Computed values

Compound & Space group & Case & Functional & Compression modulus [GPa] & measured \\
\hline
La5V4N10 & I4/mmm & - & DFT (PBE) & 150 & - \\
KNaPdC$_2$ & P2$_1$/m & - & r2SCAN meta-GGA & 41 & - \\
F$_6$Rb$_2$Th & P-62m & - & r2SCAN meta-GGA & 47 & - \\
W$_2$Re$_3$B$_2$ & C2/c & - & r2SCAN meta-GGA & 365 & - \\
Rb$_2$CuSb & Cmcm & - & r2SCAN+rVV10 & 19 & - \\
Mg3Ir & P63/mmc & - & r2SCAN meta-GGA & 83 & - \\
Al3O3(PO4) & R3m & - & r2SCAN meta-GGA & 188 & - \\
Cs2FeCrF8 & P-62m & - & r2SCAN+rVV10 & 38 & - \\
TaPb$_2$ & I4/mmm & - & r2SCAN meta-GGA & 74 & - \\
ScNiGe & P6$_3$/mmc & - & r2SCAN meta-GGA & 124 & - \\
SiP & P63/mmc & - & r2SCAN+rVV10 & 42 & - \\
PrPt2Si2 & P4/nmm & - & DFT (PBE) & 147 & - \\
BaCdPb & P6$_3$/mmc & - & r2SCAN meta-GGA & 31 & - \\
Lu$_2$CrFeSi$_4$ & Amm2 & spin-unpolarized & r2SCAN meta-GGA & 126 & - \\
ZrNbCo & Fddd & - & DFT (PBE) & 159 & - \\
Sc5B6C6 & P-31m & - & DFT (PBE) & 212 & - \\
MoP3S2 & P-3m1 & - & r2SCAN+rVV10 & 43 & - \\
Tl$_2$CuAuTe$_2$ & Pmn2$_1$ & - & r2SCAN+rVV10 & 51 & - \\
IrSbS & Pca2$_1$ & - & r2SCAN meta-GGA & 153 & - \\
Rb$_2$NbBr$_6$Cl & Fd-3m & spin-unpolarized & r2SCAN meta-GGA & 10 & - \\
NbBeB & P-6m2 & - & DFT (PBE) & 228 & - \\
NaCl-type KBr & - & - & r2SCAN+rVV10 & 18 & bulk modulus = 15.2 GPa (NaCl type, mean cation polyhedral modulus, equals crystal's by symmetry) \\
BaHgO$_2$ & R-3m & - & r2SCAN meta-GGA & 52 & - \\
AlF$_3$ & Pm-3m & - & r2SCAN+rVV10 & 139 & AlF3 (R-3c): bulk modulus = 53.06 GPa (powder, 295 K, diamond-anvil X-ray diffraction) \\
Th$_2$RuC$_2$ & I4/mmm & - & r2SCAN meta-GGA & 137 & - \\
NaNdS$_2$ & R-3m & - & r2SCAN meta-GGA & 45 & - \\
Ag2CdSnSe4 & Pmn21 & - & r2SCAN+rVV10 & 50 & - \\
CsBaBi & P4/nmm & - & r2SCAN+rVV10 & 13 & - \\
CoIrGe$_2$ & P2$_1$/m & spin-unpolarized & r2SCAN meta-GGA & 168 & - \\
W$_9$H$_{11}$ & R-3m & - & r2SCAN meta-GGA & 284 & - \\
Na2AgCl3 & I4/mmm & - & r2SCAN meta-GGA & 34 & - \\
WOsGe & Pnma & - & r2SCAN meta-GGA & 269 & - \\